First-principles data

With r²SCAN+rVV10, we obtain for Sn3SSe2Te3 in P3m1 (remark: doubtful: it relaxed to a cell whose proportions differ from the given one's by over 8%) a bulk modulus of 30 GPa. Calculations on ZnP2 in Pna21 with PET-MAD-S 1.6 (machine-learned potential) yield a bulk modulus of 71 GPa. In experiments on ZnP2 (P43212), the bulk modulus is 62.91 GPa (listed as experimental). Calculations on Cu3Al3SiSe8 in P-4 with PET-OMAD-S (machine-learned potential) yield a bulk modulus of 58 GPa. With DFT (PBEsol), we obtain for MgIrGa in I4mm a bulk modulus of 119 GPa. Calculations on ScZn2NiB in P4/mmm with DFT (PBEsol) yield a bulk modulus of 129 GPa. Calculations on YLuSi2O7 in C2 with SevenNet-l3i5 (machine-learned potential) yield a bulk modulus of 145 GPa. With PET-MAD-S 1.6+D3(BJ) (machine-learned potential), we obtain for Sc2H2IBr3 in P3m1 a bulk modulus of 35 GPa. With DFT (PBEsol), we obtain for Ba2SnNbO6 in Fm-3m a bulk modulus of 138 GPa. With PET-OMat-S (machine-learned potential), we obtain for TiTaPtAl5 in Pmm2 a bulk modulus of 129 GPa. Calculations on AgAuSnO2 in C2/c with DFT (PBEsol) yield a bulk modulus of 65 GPa. Calculations on SrIrZn2 in R3m with SevenNet-l3i5 (machine-learned potential) yield a bulk modulus of 64 GPa. With DFT-LDA, we obtain for NiGaSn in F-43m a bulk modulus of 117 GPa.